BaTa2O6 (Pbam)
functional: N12
atomic volume: 13.6 Å3/atom

Ca2Au (Cmce), +0.5% [100] uniaxial strain
functional: HISS
atomic volume: 35.0 Å3/atom

Hg3Zn3Se4Te2 (Cm)
functional: optB88-vdW
atomic volume: 29.3 Å3/atom

ordered Mg0.2Cd0.8Se (I-4)
functional: GGA-PBEsol
atomic volume: 27.7 Å3/atom

TaP (I41md), -3.6% uniaxial strain along [001]
functional: PET-MAD-S 1.6 (machine-learned potential)
atomic volume: 15.4 Å3/atom

Sc2PN (R-3m)
functional: r²SCAN
atomic volume: 14.7 Å3/atom

FeB-type LaSi (Pnma)
functional: OFR2
remark: doubtful: the cell isn't fully relaxed
atomic volume: 25.3 Å3/atom
measured: volume 25.16 Å³/atom (diffraction)

Y2ZrP3 (I4/mmm), +0.5% (001) biaxial strain
functional: N12
atomic volume: 19.9 Å3/atom

LaNiSn2Ge (I4mm)
functional: HISS
atomic volume: 21.8 Å3/atom

AlNbO4 (I-4m2), Imm2 starting structure
functional: GGA-PBEsol
atomic volume: 11.4 Å3/atom

Rh5Ge3 (Cmmm)
functional: r²SCAN
atomic volume: 13.9 Å3/atom

La4AsPCl4 (C2/m)
functional: HSE06+D3(BJ)
atomic volume: 27.7 Å3/atom

CdZnHg2STe3 (Amm2)
functional: r²SCAN
atomic volume: 31.1 Å3/atom

SnZn4Se5 (Imm2), -0.5% (001) biaxial strain
functional: GGA-PBEsol
atomic volume: 24.5 Å3/atom

BaCoPtP2 (I-4m2)
functional: GGA-PBEsol
atomic volume: 18.7 Å3/atom

CdGaSbTe (R3m), +2.25% biaxial strain in the (0001) plane
functional: GGA-PBEsol
atomic volume: 32.2 Å3/atom